Calculated properties

[PET-OMat-S (machine-learned potential)] MnSb2 (space group Pnnm): bulk modulus B0 = 105 GPa
[PET-OMat-S (machine-learned potential)] CV2 (space group P-3m1): cell volume per atom = 10.9 Å³/atom [experiment: CV2 (Pbcn): volume = 10.99 Å³/atom (diffraction)]
[r2SCANh] Mg3Nb2O8 (space group R-3m): calculated bandgap energy = 5.86 eV
[optB88-vdW] SiSeH₂ (space group Cm), with the lattice vectors of SiSH₂: lowest zone-centre optic mode frequency (negative when imaginary) = 88.74 1/cm
[DFT-PBEsol] Ta2W2Mo (space group I4mm) (remark: without LO-TO splitting): maximum zone-center phonon frequency (no LO-TO splitting) = 247 1/cm
[DFT (r2SCAN)] chalcopyrite magnesium silicon nitride, biaxial ε∥ = +1%, (001) plane: elastic strain energy = 1.119 meV per atom, ⟨σ∥⟩ (tension positive) = 1.757 GPa
[AK13] Zn₃Cd₃S₅Se (space group P3m1): ε∞ (isotropic average) = 4.839, long-wavelength index of refraction (isotropic average) = 2.200
[hybrid DFT (HSE06)] indium copper antimonide (InCu₂Sb) (space group R3̄m) (remark: doubtful: it relaxed to a cell whose proportions differ from the given one's by over 8%): calculated bandgap energy = 0.00 eV
[hybrid DFT (HSE06)] InGa5As3Sb3 (space group P3m1), +1.6% biaxial strain in the (0001) plane: cell volume per atom = 27.4 Å³/atom
[PET-OMAD-S (machine-learned potential)] InAl2P2Sb (space group Cm): bulk modulus B0 = 65 GPa
[SevenNet-l3i5 (machine-learned potential)] BaSr3S4 (space group P4/mmm): C44 = 18.68 GPa, polycrystalline Poisson's ratio ν (Hill average) = 0.275, polycrystalline P-wave velocity = 4.559 km s⁻¹, shear sound speed (polycrystalline) = 2.538 km s⁻¹, Debye temperature (elastic) = 272.5 K
[DFT-PBEsol] BaPdGa intermetallic (space group P4/nmm): density of states N(E) averaged over approximately EF ± 0.2 eV = 0.706 states/eV per atom, ħω_p (directional average) = 3.499 eV, basal-plane Drude plasma energy ħω_p = 3.840 eV, bare c-axis plasma frequency ωp,c = 2.688 eV, direction-averaged ρλ = 19.08 10⁻¹⁶ Ω m², resistivity–mean free path product in the basal plane = 16.96 10⁻¹⁶ Ω m²